Computed values

crystal	symmetry	system	measured	functional	remark	result
BiIn<sub>2</sub>SbTe<sub>6</sub>	No. 6	-	-	rVV10	-	density of states within about 0.2 eV of the Fermi level 0.152 states/eV per atom
Y<sub>4</sub>VP<sub>2</sub>Se	No. 10	-	-	PBEsol+SOC	-	density of states within about 0.2 eV of the Fermi level 0.482 states/eV per atom; largest spin moment on one atom 2.882 μB; largest orbital moment on one atom, in size 0.027 μB
Lu<sub>4</sub>S<sub>3</sub>O<sub>4</sub>	No. 38	-	-	r²SCAN	-	lowest optical phonon at the zone centre (negative if imaginary) 82.81 cm⁻¹; mean electronic relative permittivity 5.809; long-wavelength refractive index (mean over directions) 2.410
Sc3Pd2Ni	P4/mmm	-3% uniaxial strain along [110]	-	GGA-PBEsol	-	density of states within about 0.2 eV of the Fermi level 0.639 states/eV per atom; uniaxial stress, positive in tension -3.699 GPa
CoSnSb	No. 216	-	-	HSE06	-	calculated band gap 0.0 eV
ZnIn2Se4	R3m	on the lattice of ZnIn2S4	unstrained ZnIn2Se4 (phase not stated): band gap 1.82 eV (single crystal, photoelectric measurements)	HSE06+D3(BJ)	-	calculated band gap 1.2 eV
W2Ta2C3	C2/m	-	-	r²SCAN	without LO-TO splitting	highest zone-center phonon 726 cm⁻¹
Si<sub>4</sub>S<sub>7</sub>O	No. 1	-	-	MACE-MPA-0 (machine-learned potential)	-	lowest optical phonon at the zone centre (negative if imaginary) 38.64 cm⁻¹
ScTaN<sub>2</sub>O	No. 26	-	-	r²SCAN	without LO-TO splitting	highest zone-center phonon 935 cm⁻¹
NaKHgTe	F-43m	-	-	GGA-PBEsol	-	volume 30 Å³ per atom
LiScPb2O6	R3	+0.8% uniaxial strain along [11-20]	-	r2SCAN+rVV10	-	calculated band gap 1.5 eV
LaInAl	P63/mmc	-	-	GGA-PBEsol	-	elastic constant C44 61.19 GPa; Drude plasma energy (mean over directions) 3.897 eV; Drude plasma energy (in the basal plane) 3.386 eV; resistivity times mean free path, ρλ (mean over directions) 17.07 10⁻¹⁶ Ω m²; resistivity times mean free path, ρλ (in the basal plane) 21.25 10⁻¹⁶ Ω m²; resistivity times mean free path, ρλ (along c) 12.25 10⁻¹⁶ Ω m²
KNa2SbS2Se2	Fmm2	-	-	WC	doubtful: it includes the strain energy of another functional's geometry	formation energy -0.8 eV per atom
MnP-type nickel monosilicide	-	+2% biaxial (100) strain at constant perpendicular cell length	NiSi (Pnma): highest zone-centre phonon 398 cm⁻¹ (film, Raman scattering at room temperature)	GFN1-xTB (tight binding)	doubtful: it relaxed to a cell whose proportions differ from the given one's by over 8%; without LO-TO splitting	highest zone-center phonon 278 cm⁻¹
PbZnSSe	No. 186	at 1 gigapascals	-	HSE06	-	calculated band gap 1.1 eV
WTe<sub>3</sub>Se<sub>8</sub>	No. 166	at 4 gigapascals	-	SCAN+rVV10	-	density of states within about 0.4 eV of the Fermi level 0.369 states/eV per atom
dipotassium ditelluride	No. 194	-	-	HSE06	-	calculated band gap 1.5 eV
Ba2SrWO6	C2/m	-	-	r²SCAN	-	static dielectric constant 25
FeSnSi	No. 139	-	-	LAK	-	density of states within about 0.4 eV of the Fermi level 0.394 states/eV per atom; spin polarisation near the Fermi level -35.20 %; largest spin moment on one atom 1.548 μB
Au<sub>4</sub>InPd<sub>7</sub>	No. 215	-	-	OFR2	-	volume 19 Å³ per atom
Mn<sub>2</sub>Ge	No. 194	-1% equibiaxial strain in (0001)	-	HSE06	doubtful	lowest optical phonon at the zone centre (negative if imaginary) 79.90 cm⁻¹
Ti2Ta2Ru	I4/mmm	-	-	r²SCAN	-	calculated band gap 0.0 eV
TaNb<sub>2</sub>Au<sub>6</sub>Al<sub>3</sub>	No. 65	-	-	GGA-PBEsol	-	volume 16 Å³ per atom
InAuNiSn	No. 156	+0.75% equibiaxial strain in (11-20)	-	optB88-vdW	-	volume 20 Å³ per atom